DFT results

Calculations on orthorhombic BiNiB₃O₇ (Aem2) with r²SCAN+U yield an electron DOS mass mde of 0.73 m_e, a conduction-band effective DOS at 300 K of 1.6e+19 per cm³, a spacing of the two lowest conduction bands in the spin channel of the CBM of 1.00 eV, a hole effective mass mh* of 7.4 m_e, a density of states effective mass of holes of 8.9 m_e and a NV (300 K) of 6.6e+20 per cm³.
Calculations on K3NaVBr6 (R-3m) with r²SCAN+U+rVV10 yield an electron DOS mass mde of 0.42 m_e, a conduction-band effective DOS at 300 K of 6.9e+18 per cm³, a spacing of the two lowest conduction bands in the spin channel of the CBM of 0.09 eV, a density of states effective mass of holes of 16 m_e, a NV (300 K) of 1.6e+21 per cm³ and a spacing between the uppermost valence band and the next one of like spin of 0.00 eV.
With r²SCAN+rVV10, we obtain for tetragonal BaZnTiSe₄ (P4/nbm) an electron effective mass m* of 1.30 m_e.
Calculations on monoclinic Re₃S₄Br (P2₁/c) with r2SCAN yield an elastic constant C46 of -7.5 GPa.
With r2SCAN, we obtain for cubic RuGe (Pm3̄m) a plasma energy ħω_p of 6.52 eV, a r.m.s. Fermi speed of 11.2 ×10⁵ m/s and a ρ·λ of 13.4 ×10⁻¹⁶ Ω m².
With r2SCAN, we obtain for tetragonal La₄Ag₃Sn (I4/mmm) an elastic constant C11 of 78.9 GPa, an elastic constant C12 of 35.3 GPa, an elastic constant C13 of 49.1 GPa, an elastic constant C33 of 64.3 GPa, an elastic constant C44 of 22.8 GPa and an elastic constant C66 of 8.5 GPa.
With r2SCAN, we obtain for rhombohedral La₆RuRh₂Ir (R3) an ε2 at 3 eV excluding the intraband (Drude) term of 17 and an ε2 at 5 eV excluding the intraband (Drude) term of 6.9.
Calculations on tetragonal La₂Y₄Ge₃O₂ (I4/mmm) with r2SCAN yield an electric field gradient (EFG) Vzz at lanthanum nuclei of -4.08 ×10²¹ V/m², a La quadrupolar asymmetry parameter ηQ of 0.00, a La quadrupolar coupling constant CQ (absolute value) of 20.3 MHz, a frequency of the uppermost La NQR line of 4.36 MHz, an electric field gradient (EFG) Vzz at yttrium nuclei of -6.53 ×10²¹ V/m² and an Y quadrupolar asymmetry parameter ηQ of 0.04.
Calculations on hexagonal Hf₆NiP₂ (P6̄2m) with r2SCAN yield an average net Bader charge per Hf atom of 1.00 e, an average net Bader charge per Ni atom of -2.01 e and an average net Bader charge per P atom of -1.99 e.
Calculations on La3Zn4In7 (C2/m) with r2SCAN yield a σ_abs/V for a small spherical nanoparticle in water at λ = 400–700 nm of 13 μm²/μm³ and a σ_abs/V for a small spherical nanoparticle in water at λ = 700–1350 nm of 4.1 μm²/μm³.
With r2SCAN, we obtain for Ag3AuIn3O8 (P-1) an avg. Bader vol. (Ag) of 24.3 Å3, an avg. Bader vol. (Au) of 14.4 Å3, an avg. Bader vol. (In) of 11.9 Å3 and an avg. Bader vol. (O) of 13.7 Å3.
In the lab, Pb(SCN)Cl (Pnma) shows a volume of 20.74 Å³/atom (293 K, diffraction). With r2SCAN, we obtain for orthorhombic Pb(SCN)Cl (Pnma) a cell volume per atom of 21 A^3/atom.